DFT results

rhombohedral MoSeTe [No. 160], 2D sheet, 2-layer slab by PBE+D3(BJ) (remark: doubtful) → VBM depth below vacuum 4.14 eV
tetragonal ordered In$_{0.5}$Ga$_{0.5}$N [No. 122], cadmium-for-gallium substitution (Cd$_\text{Ga}$), on 1 of 8 sublattice sites by PBEsol+D3(BJ) (remark: doubtful: it includes the strain energy of another functional's geometry) → substitutional energy 3.48 eV
cubic HfAl$_{2}$ [No. 227] by WC → electronic density of states near the Fermi level (within about 0.4 eV) 0.381 states/eV per atom
ordered TaRhTe$_{0.5}$S$_{3.5}$, 2D sheet by GGA-PBE (remark: doubtful) → electron affinity 4.93 eV
Mo3Ir [Pm-3n], Co substituting for Ir, 1 in 8 by rSCAN → electronic density of states near the Fermi level (within about 0.4 eV) 1.004 states/eV per atom, spin polarisation near the Fermi level -4.14 %, total magnetization of the cell 3.125 μB, max. atomic spin moment m$_{s}$ 1.751 μB
rhombohedral InAlS$_{3}$ [No. 161], tin-for-indium substitution (Sn$_\text{In}$), on 1 of 6 sublattice sites by GGA-PBEsol (remark: doubtful) → total magnetization of the cell 0.250 μB, max. atomic spin moment m$_{s}$ 0.047 μB
TiO$_{2}$-B by HSE03 → calculated band gap 4.00 eV; vs experiment: band gap = 3.0 eV (TiO2 (B), n-type)
W$_{2}$MoS$_{6}$, neutral sulfur monovacancy (V$_\text{S}$) (next to 3 W) in a sheet, cell size N$_{atoms}$ = 27 by r²SCAN → VBM depth below vacuum 5.84 eV
MgCdHgZnS4 [P3] by PET-MAD-S 1.6 (machine-learned potential) → atomic volume 23.4 Å³/atom
NbWTe4 [Cm] by rVV10 → electronic density of states near the Fermi level (within about 0.2 eV) 0.556 states/eV per atom
SrMgO2 [Pnma], (001) surface, 16.3 Å film by PBE+D3(BJ) → electron affinity 2.61 eV
monoclinic ordered InTe$_{0.25}$Se$_{0.25}$S$_{0.5}$ [No. 8] by r2SCAN+rVV10 (remark: doubtful: it includes the strain energy of another functional's geometry) → formation enthalpy -0.62 eV per atom
monoclinic ordered Zr$_{0.5}$Ti$_{0.5}$O$_{2}$ (0 1 0) [No. 7], film thickness 9.9 Å by GGA-PBEsol → VBM depth below vacuum 7.58 eV
orthorhombic ordered CdSe$_{0.5}$S$_{0.5}$ [No. 31] by PET-MAD-S 1.6+D3(BJ) (machine-learned potential) → formation enthalpy -0.79 eV per atom
monoclinic Sn$_{2}$GeSe$_{6}$ [No. 12], 2D sheet, 1L by MACE-MPA-0+D3(BJ) (machine-learned potential) → energy of cleavage 0.38 J m-2
tetragonal ordered Sn$_{0.5}$Si$_{0.5}$S$_{2}$ [No. 115], neutral silicon on the sulfur site (Si$_\text{S}$) (next to 2 Si), cell size N$_{atoms}$ = 24 by rVV10 → calculated widest DOS gap near the Fermi level E$_{F}$ 0.361 eV, calculated gap between the highest occupied and lowest unoccupied levels 0.361 eV
wurtzite GaP (11$\bar{2}$0) [No. 186], film thickness 5.8 Å by HSE06@PBE → calculated band gap 1.82 eV; vs experiment: GaP (P63mc): band gap = 2.19 eV (nanostructure, film, 10 K, photoluminescence excitation)
InGaAlP3 [P3m1], Hg substituting for In, 1 in 4 by HSEsol (remark: doubtful) → total magnetization of the cell 0.000 μB, max. atomic spin moment m$_{s}$ 0.000 μB
wurtzite ZnTe (11$\bar{2}$0) [No. 186], film thickness 8.6 Å by r²SCAN → VBM depth below vacuum 5.59 eV; vs experiment: ZnTe (phase not stated): ionisation energy = 5.76 eV (photothreshold)
geikielite (MgTiO$_{3}$) [No. 148], nitrogen-for-oxygen substitution (N$_\text{O}$), 4.17% N doping by GGA-PBEsol → total magnetization of the cell 0.999 μB, max. atomic spin moment m$_{s}$ 0.500 μB
orthorhombic CrB by GGA-PBEsol → calculated band gap 0.00 eV; vs experiment: band gap = 0 eV (orthorhombic, Bf type, metallic, no gap)
tetragonal TiWCr$_{2}$C$_{2}$ (1 1 0) [No. 99], film thickness 6.4 Å by GGA-PBEsol (remark: doubtful) → workfunction 4.50 eV
CuBS2 [I-42d], (110) surface, 3.5 Å film by revTPSS → electron affinity 3.63 eV
rhombohedral Zn$_{2}$Ti$_{3}$O$_{8}$ (0001) [No. 166], film thickness 4.7 Å by RPBE (remark: doubtful: it includes the strain energy of another functional's geometry) → E$_{surf}$ 0.32 J m-2